Computed values

## InAlPSb [No. 25]
AM05 results
calculated smallest direct gap: 0.275 eV

## Mg₂Pb₄S₃Se₃ [No. 8]
rMGGAC results
calculated smallest direct gap: 1.046 eV

## MgCd₂HgSe₄ (magnesium cadmium mercury selenide) [No. 121], biaxially strained by +1.2% in the (001) plane
DFT (r2SCAN) results
calculated smallest direct gap: 1.054 eV

## RbBrF2 [R-3m], -1.5% biaxial strain in the (0001) plane
vdW-DF3-opt1 results
calculated smallest direct gap: 2.732 eV

## orthorhombic HgO, biaxially strained by -1% in the (001) plane
HSE06+D3 results
calculated smallest direct gap: 3.040 eV
strain energy: 0.883 meV/atom
half-trace of the in-plane stress tensor (compression negative): -0.764 GPa

## FrRb2Ag3As2 [R-3m]
MS2 results
calculated smallest direct gap: 1.310 eV

## Sn₂S₃Se [No. 46]
TASK results
calculated smallest direct gap: 1.666 eV

## AsNO [No. 145], constrained to the PNO lattice
DD-RSH-CAM results
calculated smallest direct gap: 5.574 eV

## Pb₄GeSe₃Te₂ [No. 160], constrained to the Pb₄SnSe₃Te₂ lattice
DD-r2SCANH results
remark: doubtful: the cells may differ in a second way, such as a distortion that only some of them made, so their differences needn't come from the stated change
calculated smallest direct gap: 1.030 eV

## Cs₄Cu₄Te₃Se [No. 8], -4.5% [100] uniaxial strain
hybrid DFT (HSE06) results
calculated smallest direct gap: 2.538 eV

## rhombohedral KNbO₃, +0.75% [11̄00] uniaxial strain
HSEsol results
remark: doubtful: the cells may differ in a second way, such as a distortion that only some of them made, so their differences needn't come from the stated change
calculated smallest direct gap: 4.557 eV

## KBrF2 [R-3m]
r2SCAN-L results
calculated smallest direct gap: 2.751 eV

## MgTe [Fm-3m], at 0.5 GPa
MN12-SX results
calculated smallest direct gap: 3.461 eV
measured: MgTe (F-43m) at ambient pressure: band gap = 3.5 eV (quoted in the Experimental column of Table 1)

## rock-salt CaO [Fm-3m]
WC+SOC results
calculated smallest direct gap: 3.918 eV
measured: smallest direct gap = 6.88 eV (NaCl type, single crystal, 2 K, direct gap at X point)

## Sn₂O₃ (tin oxide) [No. 148], +2.4% equibiaxial strain in (0001), other strain components zero
r2SCAN+rVV10 results
calculated smallest direct gap: 2.827 eV

## Cd₂Be₂S₃Se [No. 160]
hybrid DFT (HSE06) results
calculated smallest direct gap: 2.649 eV

## rock salt BaO, under 2 GPa
MN15-L results
calculated smallest direct gap: 1.915 eV
measured: BaO (NaCl type, Fm-3m) at ambient pressure: smallest direct gap = 3.98 eV (single crystal, 2 K, direct gap at X point)

## LiAgIn₂S₄ (lithium silver indium sulfide) [No. 82], constrained to the LiAgGa₂S₄ lattice
DD-r2SCANH results
calculated smallest direct gap: 3.180 eV

## WMo₂Se₂Te₄ [No. 156], biaxially strained by +2% in the (0001) plane
hybrid DFT (HSE06) results
calculated smallest direct gap: 0.648 eV

## K₃HF₂ [No. 71]
RS-DDH results
calculated smallest direct gap: 8.242 eV

## Mg₂Cd₃S₄Se [No. 44]
DFT (PBEsol) results
calculated smallest direct gap: 1.577 eV

## TiPtS4 [P-3m1], on the lattice of TiPtSe4
HSE06+D3(BJ) results
calculated smallest direct gap: 0.894 eV

## In₄Sb₃P [No. 8]
HISS results
calculated smallest direct gap: 0.391 eV

## Ag2ZnGeS3Te [Cm]
DFT (r2SCAN) results
calculated smallest direct gap: 0.514 eV